Simulation summary

## C6H12N2O8 (P-1)
r2SCAN+D3(BJ)-ATM results
volume: 9 Å³/atom
experimental value: volume = 8.99 Å³/atom (120 K, diffraction)

## Cu3Ge (Pm-3m), +0.75% shear strain between [001] and [110]
r2SCAN results
mean distance to the nearest neighbour: 2.591 Å
shortest distance from Ge to its first shell of neighbours: 2.591 Å
longest distance from Ge to its first shell of neighbours: 2.605 Å

## Al4Cu2Fe (I4/mmm)
PBEsol results
energy of formation: -0.3 eV/atom

## Fe12La (I4/mmm)
PBEsol+DMFT results
calculated band gap: 0.0 eV

## Ag5LaS4 (C2/m)
r2SCAN-L results
mean electron mass: 0.15 m_e

## WMo10 (C2/m)
PET-OMat-S (machine-learned potential) results
shear modulus (Hill average): 114.0 GPa
Young's modulus (Hill average): 297.0 GPa
Poisson's ratio (Hill average): 0.303
longitudinal speed of sound in a polycrystal: 6.079 km/s
transverse speed of sound in a polycrystal: 3.232 km/s
elastic Debye temperature: 428.3 K

## MgCd2ZnSe4 (P-42m)
AM05 results
volume: 26 Å³/atom

## Mo5Ru4W (P4/mmm)
MS1 results
density of states within about 0.2 eV of the Fermi level: 1.199 states/eV per atom